{"formula": "rock salt MgSe", "sg": "Fm-3m", "xc": "MACE-MPA-0 (machine-learned potential)", "remark": "without LO-TO splitting", "highest Γ-point phonon frequency [cm-1]": 173}
{"formula": "orthorhombic AlB3N4", "sg": "Imm2", "case": "at 4.5 GPa", "xc": "r2SCAN+D4", "volume per atom [Å3/atom]": 9.0}
{"formula": "MgZn3O4", "sg": "Pmm2", "case": "+1.5% biaxial strain in the (001) plane, other dimensions held", "xc": "PBE", "remark": "doubtful", "total (electronic + ionic) dielectric constant": 9.7}
{"formula": "hexagonal CdS", "sg": "P63mc", "xc": "PBE", "remark": "doubtful", "total (electronic + ionic) dielectric constant": 10.3, "measured": "CdS (wurtzite, P63mc): static permittivity = 9.12 (one of two listed values)"}
{"formula": "orthorhombic Ba2CaZr3O9", "sg": "Cmmm", "case": "lattice fixed to that of Ba2CaTi3O9", "xc": "PBEsol", "calculated Eg (direct) [eV]": 3.294}
{"formula": "cubic Co3O4", "case": "+2.4% equibiaxial strain in (111)", "xc": "PET-OMat-S (machine-learned potential)", "volume per atom [Å3/atom]": 9.9, "measured": "unstrained Co3O4 (Fd-3m): volume = 9.37 Å³/atom (diffraction)"}
{"formula": "trigonal Te", "xc": "PET-OMAD-S (machine-learned potential)", "lowest zone-center optical phonon frequency (negative if imaginary) [cm-1]": 77.76}
{"formula": "ZrTa8AlC6", "sg": "P-6m2", "case": "+1.6% biaxial strain in the (0001) plane", "xc": "PBE", "density of states within about 0.4 eV of the Fermi energy [states/eV per atom]": 0.401}
{"formula": "NiAs-type AlP", "sg": "P63/mmc", "case": "P = 2 GPa, initial structure type NiAs", "xc": "r2SCAN+rVV10", "density of states within about 0.2 eV of the Fermi energy [states/eV per atom]": 0.109, "relative enthalpy ΔH vs. the P63/mmc polymorph [meV per atom]": -392.8}
{"formula": "Nb", "case": "+0.75% equibiaxial strain in (001)", "xc": "EAM (force field)", "strain energy [meV per atom]": 1.362, "half-trace of the in-plane stress tensor (compression negative) [GPa]": 1.569}
{"formula": "tetragonal WReO6", "sg": "P4/mmm", "case": "+1.5% equibiaxial strain in (110)", "xc": "PET-MAD-S 1.6 (machine-learned potential)", "strain energy [meV per atom]": 7.822, "half-trace of the in-plane stress tensor (compression negative) [GPa]": 6.105}
{"formula": "trigonal Al2NP", "sg": "P3m1", "case": "-1% equibiaxial strain in (0001)", "xc": "LDA", "strain energy [meV per atom]": 2.074, "half-trace of the in-plane stress tensor (compression negative) [GPa]": -2.288}
{"formula": "monoclinic Ti7PdSi8", "sg": "Pm", "xc": "PBEsol", "heat of formation [eV/atom]": -0.75}
{"formula": "hexagonal MgS", "sg": "P63mc", "xc": "PBEsol", "lowest zone-center optical phonon frequency (negative if imaginary) [cm-1]": 33.88, "mean electronic dielectric constant ε∞": 4.143, "measured": "MgS (rock-salt, Fm-3m): electronic permittivity = 5.11"}
{"formula": "monoclinic CdMnS2", "sg": "Cm", "case": "+2.4% strain applied along the [100] axis", "xc": "PBE0", "calculated Eg [eV]": 3.25, "measured": "unstrained Mn0.5Cd0.5S (alloy): optical gap = 2.24 eV (powder, direct-gap plot, (αhν)^2, diffuse reflectance Tauc plot)"}
{"formula": "HfNb2N3", "sg": "P-3m1", "case": "at 5 GPa", "xc": "r2SCAN", "volume per atom [Å3/atom]": 10.8}
{"formula": "tetragonal SnSiO4", "sg": "I-4", "xc": "GW (G₀W₀@PBE)", "calculated Eg [eV]": 5.96}
{"formula": "trigonal YAlN2", "sg": "P3m1", "xc": "SCAN", "conduction-band effective mass [mₑ]": 0.26}
{"formula": "ZrTe2", "case": "2D sheet, biaxial in-plane strain ε = -1.5%", "xc": "PET-OMAD-S (machine-learned potential)", "strain energy [meV per atom]": 3.208, "average in-plane stress (tensile positive) [N/m]": -0.856}
{"formula": "cubic CaTiO3", "sg": "Pm-3m", "xc": "GW (G₀W₀@PBE)", "calculated Eg [eV]": 3.35, "measured": "CaTiO3 (Pnma): band gap = 3.4 eV (n-type)"}
{"formula": "MoWB8", "sg": "C2/m", "case": "+2.4% uniaxial strain along [001]", "xc": "PET-MAD-S 1.6 (machine-learned potential)", "strain energy [meV per atom]": 10.60, "uniaxial stress σ (positive in tension) [GPa]": 15.77}
{"formula": "linnaeite (Co3S4)", "case": "+0.75% strain applied along the [001] axis", "xc": "PBEsol", "calculated Eg [eV]": 0.00}
{"formula": "cubic HfS2O6", "sg": "Pa-3", "xc": "LDA", "mh* (harmonic average over directions) [mₑ]": 2.574}
{"formula": "Ga6PN5", "sg": "P31m", "case": "+1% biaxial strain in the (0001) plane", "xc": "PBEsol", "remark": "doubtful", "mean electronic dielectric constant ε∞": 7.175}
{"formula": "fcc Sc", "xc": "PBE", "density of states within about 0.4 eV of the Fermi energy [states/eV per atom]": 1.871, "GH [GPa]": 21.69, "modulus of elasticity (Hill average) [GPa]": 57.18, "energy relative to hcp [meV per atom]": 46.79, "ν_VRH": 0.318, "longitudinal sound velocity vl (polycrystalline) [km s⁻¹]": 5.189, "measured": "Sc (P63/mmc): Young's modulus = 75.2 GPa (298 K), Poisson's ratio = 0.268 (single crystal, Hill average of measured single-crystal constants), longitudinal speed of sound = 5.57 km/s (polycrystal, transducer transit time); Sc (hexagonal, P63/mmc): shear modulus = 29.1 GPa"}
{"formula": "CsRbMg2Cl6", "sg": "P-6m2", "xc": "PBE", "a-axis length [Å]": 7.337, "unit-cell parameter c [Å]": 6.241, "calculated density [g/cm³]": 2.738, "average distance from each atom to its closest neighbor [Å]": 2.746, "shortest center-to-vertex distance in the Cl coordination polyhedron [Å]": 2.514, "maximum first-shell bond length around chlorine [Å]": 2.517}
{"formula": "MnP-type PdSi", "sg": "Pnma", "xc": "PBEsol", "volume per atom [Å3/atom]": 14.5, "measured": "volume = 14.65 Å³/atom (diffraction)"}
{"formula": "TaSiC2", "sg": "P3m1", "case": "+1% biaxial strain in the (10-10) plane, other dimensions held", "xc": "PBE", "average distance from each atom to its closest neighbor [Å]": 1.985, "shortest center-to-vertex distance in the C coordination polyhedron [Å]": 1.945, "maximum first-shell bond length around carbon [Å]": 2.203}
{"formula": "monoclinic MgZnAs2O7", "sg": "C2/m", "case": "C2-ordered, unlike-pair fraction 67%", "xc": "SevenNet-0+D3(BJ) (machine-learned potential)", "remark": "doubtful: the cells may differ in a second way, such as a distortion that only some of them made, so their differences needn't come from the stated change", "volume per atom [Å3/atom]": 12.0}
{"formula": "tetragonal Ba2Co2OS2F2", "sg": "I4/mmm", "xc": "PBEsol", "heat of formation [eV/atom]": -1.94}
{"formula": "trigonal K2Sn2PSb", "sg": "P3m1", "xc": "PET-MAD-S 1.6 (machine-learned potential)", "elastic stiffness constant C44 [GPa]": 18.61, "ν_VRH": 0.240, "longitudinal sound velocity vl (polycrystalline) [km s⁻¹]": 3.591, "speed of sound (shear waves, polycrystal) [km s⁻¹]": 2.101, "Debye temperature from elastic constants [K]": 216.3}
{"formula": "hexagonal HfWN2", "sg": "P-6m2", "case": "+2.4% equibiaxial strain in (0001)", "xc": "PBE", "calculated Eg [eV]": 0.00}